When KNbO3 (Amm2) is calculated with GGA-PBEsol, the a is 3.963 Å, the unit cell dimension b is 5.681 Å, the c lattice constant is 5.698 Å, the density is 4.660 g cm⁻³, the average nearest-neighbour interatomic distance is 2.078 Å and the minimum nearest-neighbour distance for Nb is 1.887 Å. As measured, KNbO3 (Amm2) has a = 3.971, b = 5.697, c = 5.72 Å (diffraction, on the paper's own axes) and a density of 4.617 g/cm³ (orthorhombic).
We ran WC on rhombohedral TiCrC (R3m) and found that its volume is 11 Å³ per atom.
We ran DFT-LDA on Sb2Te3 (R-3m) (remark: without LO-TO splitting) and found that its top zone-centre optical mode is 167 cm^-1. In the lab, Sb2Te3 (R-3m) shows a highest zone-centre phonon of 165 cm⁻¹ (rhombohedral, Raman spectroscopy).
We ran DFT-LDA on Co3PdSi4 (R3) (remark: doubtful: it includes the strain energy of another functional's geometry) and found that its E_form is -0.6 eV per atom.
We ran rigid-ion Morse (force field) on rhombohedral Sc₂CaZrO₆ (R3) and found that its volume is 13 Å³ per atom.
We ran PET-MAD-S 1.6+D3(BJ) (machine-learned potential) on B3 AlSb and found that its isotropic shear modulus μ (Hill approximation) is 26.25 GPa, its modulus of elasticity (Hill average) is 67.44 GPa, its C11 is 74.95 GPa, its C12 is 40.82 GPa, its C44 is 35.04 GPa and its ν_VRH is 0.285. In the lab, AlSb (F-43m) shows a shear modulus of 31.9 GPa, a Young's modulus of 79.4 GPa (zincblende, isotropic polycrystal average), a C11 of 89.4 GPa (ZnS type, single crystal, adiabatic), a C12 of 44.27 GPa (single crystal, 300 K), a C44 of 41.55 GPa (sphalerite, 300 K, ultrasonic wave propagation) and a Poisson's ratio of 0.268 (isotropic average of measured elastic constants).
We ran PBE+D3(BJ) on orthorhombic Ga₃AlP₂Sb₂ (Amm2) and found that its volume is 24 Å³ per atom.
When monoclinic Fe₇Co₅Ni₂ (P2/m) is calculated with GGA-PBEsol, the density of states within about 0.4 eV of the Fermi energy is 0.976 states/eV per atom, the spin polarisation near the Fermi level is -68.18 % and the largest atomic spin magnetic moment is 2.698 μ_B.
When tetragonal ordered CdS₀.₅Se₀.₅ (P-4m2) (shear strain of +1.2% between the [100] and [001] directions) is calculated with PBE0@PBE, the computed VBM–CBM gap is 2.4 eV.
We ran GGA-PBE on HfTi2V2N5 (Immm) (+3% shear strain between [100] and [001]) and found that its density of states within about 0.2 eV of the Fermi energy is 0.625 states/eV per atom.
When Sr2SnNbO6 (P4/mmm) is calculated with SevenNet-0 (machine-learned potential), the volume is 14 Å³ per atom.
When tetragonal MgLaLuO₄ (I4mm) is calculated with r2SCAN meta-GGA, the electron effective mass is 0.55 m_e.
We ran r2SCAN meta-GGA on BeNi (Pm-3m) (remark: without LO-TO splitting) and found that its top zone-centre optical mode is 506 cm^-1.
We ran GGA-PBEsol on tetragonal K₂CdHgBr₆ (P4/mmm) (at a pressure of 4.5 GPa) and found that its volume is 29 Å³ per atom.
We ran GGA-PBEsol on ScInN2 (P-6m2) (+2.4% uniaxial strain along [0001]) and found that its strain energy Es is 4.291 meV atom⁻¹ and its uniaxial stress σ (positive in tension) is 4.119 GPa.
We ran PBE+D3(BJ) on AgAuBr2 (P3m1) and found that its a is 4.210 Å, its c lattice constant is 13.75 Å, its density is 7.314 g cm⁻³ and its average nearest-neighbour interatomic distance is 2.755 Å.